Computed values

## BiBr3, sheet
HSE06@PBE results
calculated band gap Eg: 3.78 eV

## (100)-oriented orthorhombic SnSiO4 surface [Pmn21], d_slab = 5.9 Å
HSE06@PBE results
calculated band gap Eg: 3.11 eV

## rhombohedral In2SeS [R3m]
HSE06@PBE results
calculated band gap Eg: 0.97 eV

## orthorhombic thallium iodide (TlI) [Cmcm]
HSE06@PBE results
calculated band gap Eg: 2.52 eV
observed: band gap = 2.8 eV

## AlGaPBr, 2D sheet
DFT-PBEsol results
calculated band gap Eg: 0.44 eV

## (11-20)-oriented gamma-molybdenum monocarbide surface, d_slab = 7.3 Å
DFT-r2SCAN results
calculated band gap Eg: 0.00 eV
observed: bulk MoC (phase not stated): band gap = 0 eV (a metal, no gap)

## thenardite (sodium sulfate)
HSE06@PBE results
calculated band gap Eg: 6.77 eV

## trigonal NbNBr [P3m1], 2D sheet, N = 3 layers
DFT (LDA) results
calculated band gap Eg: 0.00 eV

## (11-20)-oriented rhombohedral LaAlH6 surface [R-3m], d_slab = 6.4 Å
DFT-r2SCAN results
calculated band gap Eg: 2.93 eV

## rhombohedral InGaS2 [R3m]
HSE06@PBE results
calculated band gap Eg: 1.83 eV

## (10-10)-oriented rhombohedral MoRe surface [R-3m], d_slab = 4.0 Å
DFT-PBEsol results
calculated band gap Eg: 0.00 eV
observed: bulk MoRe (phase not stated): band gap = 0 eV (a metal, no gap)

## trigonal TiTaNbC3 [P3m1]
DFT-r2SCAN results
calculated band gap Eg: 0.00 eV

## monoclinic In2GaP2As [Cm]
HSE06@PBE results
calculated band gap Eg: 0.85 eV

## (110)-oriented cubic cadmium telluride surface, d_slab = 7.0 Å
PW91 results
calculated band gap Eg: 1.58 eV
observed: bulk CdTe (F-43m): band gap = 1.5 eV (bulk)

## (100)-oriented tetragonal ZrAgZnC2 surface [I-4m2], d_slab = 8.1 Å
DFT-PBE results
calculated band gap Eg: 0.00 eV

## Al5P4As [I-4], (100) surface, 17.6 Å film
DFT-HSE06 results
calculated band gap Eg: 1.15 eV

## (0001)-oriented beta-silicon nitride surface [P63/m], d_slab = 4.4 Å
PBE0@PBE results
calculated band gap Eg: 3.35 eV
observed: bulk Si3N4 (c (cubic), Fd-3m): band gap = 4.8 eV

## (11-20)-oriented rhombohedral V2MnCoSb2 surface [R3m], d_slab = 8.3 Å
DFT-r2SCAN results
remark: doubtful: the gap is so narrow that the bands may be crossed or inverted
calculated band gap Eg: 0.09 eV

## 1T-hafnium diselenide [P-3m1], 2D sheet, N = 4 layers
HSE06@PBE results
calculated band gap Eg: 1.12 eV
observed: bulk HfSe2 (CdI2-type layered hexagonal, P-3m1): band gap = 1.22 eV (single crystal, 300 K, optical absorption)

## HfZrC2 [P4/mmm], (110) surface, 9.4 Å film
DFT-r2SCAN results
calculated band gap Eg: 0.00 eV

## YBiSSe2 [R3m]
HSE06@PBE results
calculated band gap Eg: 1.68 eV

## (100)-oriented orthorhombic Ni2GeSi surface [Pmn21], d_slab = 10.2 Å
WC results
calculated band gap Eg: 0.00 eV

## 1T-HfS2 [P-3m1]
rev-vdW-DF2 results
calculated band gap Eg: 0.90 eV
observed: band gap = 1.96 eV (n-type)

## rock-salt ScN [Fm-3m]
PW91 results
calculated band gap Eg: 0.00 eV
observed: band gap = 0.9 eV

## (11-20)-oriented trigonal CdZnTe2 surface [P3m1], d_slab = 4.5 Å
WC results
calculated band gap Eg: 2.66 eV

## TiNiGe [Pnma], (100) surface, 12.2 Å film
revTPSS results
calculated band gap Eg: 0.00 eV

## sodium chloride (NaCl), (001) slab, t ≈ 14 Å, outermost Na atoms replaced with Li
HSE06@PBE results
calculated band gap Eg: 6.26 eV

## monoclinic BiSb3Se2Te4 [Cm], 2D sheet, N = 3 layers
DFT-HSE06 results
calculated band gap Eg: 0.49 eV

## zirconium trialuminide (ZrAl3), (100) slab, t ≈ 8 Å, outermost Al atoms replaced with Ir
DFT (LDA) results
calculated band gap Eg: 0.00 eV

## tetragonal Ge2CO2 [I-4m2], 2D sheet, N = 3 layers
PBE0@PBE results
calculated band gap Eg: 3.67 eV

## (10-10)-oriented 2H-silicon carbide surface [P63mc], 16.0 Å thick hydrogen-passivated film
DFT-PBE results
calculated band gap Eg: 2.53 eV
observed: bulk SiC (2H, P63mc): band gap = 3.3 eV (298 K, indirect, approximate)

## monoclinic AgBP2S6 [C2], 2D sheet, N = 2 layers
r2SCAN+rVV10 results
calculated band gap Eg: 1.43 eV